| compound | space group | functional | result | expt. |
|---|---|---|---|---|
| Ba<sub>7</sub>O<sub>16</sub>Ti | #8 | DFT (PBEsol) | enthalpy of formation -2.0 eV per atom | - |
| hexagonal GeSb<sub>2</sub>Te<sub>4</sub> | #166 | r2SCAN+D4 | energy of exfoliation 16.4 meV/Å^2; exfoliation energy without dispersion correction 5.27 meV/Å^2 | - |
| BaZnO2 | P3121 | DD-RSH-CAM | calculated fundamental gap at the DD-RSH-CAM level 5.44 eV | - |
| Ag<sub>2</sub>Se | #62 | hybrid DFT (HSE06) | calculated min. direct gap 0.32 eV | Ag2Se (P212121): band gap = 0.2 eV (polycrystal) |